Q: What does mTASK give for magnesium sesquicarbide (space group Pnnm)?
A: The calculated bandgap energy is 2.77 eV.

Q: What does SCAN+rVV10 give for NiCu (space group Pm-3m)?
A: The calculated bandgap energy is 0.00 eV.

Task: estimate the HSE06 result for Nb8Ti (space group I4/mmm) (-2.4% (100) biaxial strain).
Answer: calculated bandgap energy 0.00 eV

Q: What does HSE06 give for β-cobalt tetraborate (alternating spin-up and spin-down (001) planes)?
A: The calculated bandgap energy is 5.09 eV.

Q: What does r2SCAN0 give for V2OH2F2 (space group C2/c) (shear strain of +3.6% between the [010] and [001] directions)?
A: The calculated bandgap energy is 4.02 eV.

Q: What does HISS give for Au2NiSn (space group R3m) (+3.6% shear strain between [1-100] and [0001])?
A: The calculated bandgap energy is 0.00 eV.

Q: What does HSE06 give for InGaZnO4 (space group R3m) (+3% shear strain between [11-20] and [1-100])?
A: The calculated bandgap energy is 2.96 eV.
In experiments on unstrained InGaZnO4 (R-3m), the band gap is 3.27 eV (powder, optical gap).

Q: What does sX-LDA give for C4H5N3O2 (space group P1)?
A: The calculated bandgap energy is 2.92 eV.

Q: What does rev-vdW-DF2 give for Ti3PtS8 (space group R-3m)?
A: The calculated bandgap energy is 0.00 eV.

Task: estimate the HSE06+D3 result for C8H26Al2N4 (space group P-1) (-1% (001) biaxial strain).
Answer: calculated bandgap energy 4.99 eV

Task: estimate the HSE06 result for Sr3Zn (space group P4/mmm).
Answer: calculated bandgap energy 0.00 eV

Q: What does HSE06 give for ordered CdS0.25Te0.75 (space group P3m1)?
A: The calculated bandgap energy is 1.14 eV.

Task: estimate the TPSS result for Nb8Ti3AlMo4 (space group Pm-3m).
Answer: calculated bandgap energy 0.00 eV

Q: What does HSE06 give for K2PdH3Cl (space group Amm2)?
A: The calculated bandgap energy is 3.60 eV.

Task: estimate the r2SCAN0 result for Ba2YInAg2S2Se4 (space group C2/m) (ε_[100] = +0.75%, uniaxial).
Answer: calculated bandgap energy 2.32 eV

Q: What does HSE06+D3 give for C8H6N2S6 (space group P2_1/c)?
A: The calculated bandgap energy is 1.27 eV.

Q: What does r2SCAN give for Y2Ni4AlSi3 (space group P-4m2) (-1.6% (001) biaxial strain)?
A: The calculated bandgap energy is 0.00 eV.

Q: What does PBE0 give for Ga4BPAs4 (space group Imm2) (+2% biaxial strain in (100), no Poisson relaxation)?
A: The calculated bandgap energy is 1.64 eV.

Task: estimate the PBEsol result for ε-Au3In.
Answer: calculated bandgap energy 0.00 eV

Task: estimate the HSE06 result for MgSc2Se4 (space group I-4).
Answer: calculated bandgap energy 3.05 eV
In experiments on MgSc2Se4 (Fd-3m), the band gap is 2.3 eV (powder, optical absorption).

Task: estimate the PBEsol result for CuBS2 (space group I-42d).
Answer: calculated bandgap energy 1.62 eV
Experiment gives it a band gap of 3.61 eV (powder, UV-Vis diffuse reflectance).

Q: What does HSE06+D3(BJ) give for ZrSeTe (space group P2_1/m) (P = 8 GPa)?
A: The calculated bandgap energy is 0.00 eV.

Task: estimate the PBEsol result for Pt4Ni5 (space group C2/m) (alternating spin-up and spin-down (010) planes).
Answer: calculated bandgap energy 0.00 eV

Q: What does HSE06 give for Y4Co4Ga (space group C2/m) (remark: doubtful: it relaxed to a cell whose proportions differ from the given one's by over 8%)?
A: The calculated bandgap energy is 0.00 eV.

Q: What does LDA give for silicon telluride (space group P-31m) (shear strain of +2.25% between the [1-100] and [11-20] directions)?
A: The calculated bandgap energy is 0.00 eV.
Experimentally, unstrained Si2Te3 (hexagonal, P-31c) has a band gap of 1.89 eV.

Task: estimate the GLLB-SC result for Ca4GeTe2S3 (space group C2) (ε_[100] = -1.6%, uniaxial).
Answer: calculated bandgap energy 3.32 eV

Task: estimate the PBEsol+DMFT result for Rh6FeCuGa8 (space group I4/mmm).
Answer: calculated bandgap energy 0.00 eV

Q: What does PBEsol give for zirconium silicon sulfide (space group P4/nmm) (-1% (110) biaxial strain)?
A: The calculated bandgap energy is 0.00 eV.
Experimentally, unstrained ZrSiS (tetragonal layered, P4/nmm) has a band gap of 0 eV (metallic, no gap).

Q: What does HSEsol give for CuAl8 (space group I4/mmm) (+2% biaxial strain in (001), no Poisson relaxation)?
A: The calculated bandgap energy is 0.00 eV.

Q: What does HSE06+D3(BJ) give for Zr2TiTaS8 (space group P-3m1)?
A: The calculated bandgap energy is 0.00 eV.

Task: estimate the HSE06+D3 result for Ga3AlTeSe3 (space group P3m1) (at 3 GPa).
Answer: calculated bandgap energy 1.20 eV

Task: estimate the WC result for NaAuTe2 (space group C2/m) (+2% biaxial strain in the (001) plane, other dimensions held) (remark: doubtful: it relaxed to a cell whose proportions differ from the given one's by over 8%).
Answer: calculated bandgap energy 0.00 eV